Simulation summary

Crystal, Space group, Case, Theory, Remark, Result, observed
(110)-oriented CoAgCu surface, I4mm, d_slab = 3.7 Å, DFT-LDA, -, work function Φ 5.1 eV, -
BaZrO2, R3m, "(11-20) surface, 5.6 Å film", RPBE, doubtful: the gap is so narrow that the bands may be crossed or inverted, theoretical band gap 0.1 eV, -
PdAuSn8, C222, "(010) surface, 11.8 Å film", r2SCAN meta-GGA, doubtful: it includes the strain energy of another functional's geometry, specific surface energy 0.4 J/m^2, -
HfTaCr4N6, P3m1, -, DFT (PBE), not the ground state, lattice parameter a 2.941 Å; cell parameter along the c axis 15.61 Å, -
Sr2ScRuO6, R-3, -, DFT (PBE), -, lattice parameter a 5.708 Å; cell parameter along the c axis 13.83 Å; density 5.326 g/cm^3; mean NN distance 2.101 Å; average distance between Sr and its 12 nearest neighbours 2.851 Å, -
(001)-oriented ramsdellite manganese dioxide surface, Pnma, d_slab = 4.6 Å, DFT (PBEsol), not the ground state, theoretical band gap 0.5 eV, "bulk MnO2 (β, P42/mnm): band gap = 0.26 eV"
titanium monosilicide, -, "thin film exposing the (010) face, ~7 Å thick, outermost Si replaced by Cu", DFT (PBE), -, total magnetic moment per atom 0.1 μB/atom, -
Zr2TiSe6, C2/m, "La_Zr center, 1 in every 6 substituted", SevenNet-0 (machine-learned potential), doubtful: it includes the strain energy of another functional's geometry, ΔE_sub -0.1 eV, -
Sr2Zr2Ir4Ga, C2/m, -, PET-OMat-S (machine-learned potential), -, GH 24.87 GPa; Young's modulus (Voigt–Reuss–Hill average) 69.12 GPa, -
(100)-oriented delta′-dititanium nitride surface, I41/amd, d_slab = 6.2 Å, r2SCAN meta-GGA, -, specific surface energy 2.0 J/m^2, -
4H-germanium carbide, -, "neutral V_Ge center (site 1 of 2), biaxially strained by -2% in the (0001) plane, cell of 32 atoms", DFT (PBEsol), -, theoretical widest band gap in the vicinity of the Fermi level 1.047 eV; theoretical ε(lowest unoccupied) − ε(highest occupied) 0.000 eV, -
ZrPtSiGe, Pmn21, -, DFT (PBE), -, average distance between Ge and its 10 nearest neighbours 2.857 Å, -
ordered W0.5Mo0.5S1.5Se0.5, Cm, -, PBE+D3(BJ), -, E_form -0.9 eV/atom, -
MgZn3S2Se2, P3m1, "neutral Zn-on-Mg antisite, 32-atom cell", SCAN, -, theoretical widest band gap in the vicinity of the Fermi level 1.990 eV; theoretical ε(lowest unoccupied) − ε(highest occupied) 1.990 eV, -
wurtzite aluminum nitride, P63mc, "neutral H_i center, 36-atom supercell", mBJ, -, total spin moment per cell 1 μ_B; maximum local spin moment 0.376 μ_B, -
ordered HfS1.5Se0.5, Cm, "2D sheet, number of layers: 1", rVV10, -, VBM depth below vacuum 6.1 eV, -
Na6ZnSe2S2, Cmc21, -, PET-OMat-S (machine-learned potential), -, E_form -1.0 eV/atom, -
(100)-oriented β-gallium(III) oxide surface, -, d_slab = 17.9 Å, DFT (PBEsol), -, electron affinity χ 4.9 eV, "electron affinity = 4 eV (single crystal, (100) face, photoemission spectroscopy)"
Cd4H5F3, P-43m, -, PBE+D3, -, electron band mass 0.32 m_0, -
ordered Si2.5Ge0.5N4, Pm, -, r2SCAN meta-GGA, doubtful: it includes the strain energy of another functional's geometry, enthalpy of mixing ΔH_mix from the P63/m end members Si3N4 and Ge3N4 13.43 meV/atom, -
Cs3TlSn2Cl12, P-4m2, -, PET-OMat-S (machine-learned potential), -, V/N 33 Å3/atom, -
ordered Ga0.75Al0.25N, Cm, -, DFT-LDA, doubtful: it includes the strain energy of another functional's geometry, E_form -1.0 eV/atom, -
(001)-oriented MnZnTe2 surface, Pnnm, d_slab = 4.2 Å, DFT (PBE), -, mean density of states in a window of roughly ±0.4 eV centred on EF 0.278 states/eV per atom; DOS spin polarization near EF 10.89 %; maximum local spin moment 4.369 μ_B, -
BiSbS3, Cm, "2D sheet, number of layers: 1", HSE06 hybrid DFT, -, electron affinity χ 4.7 eV, -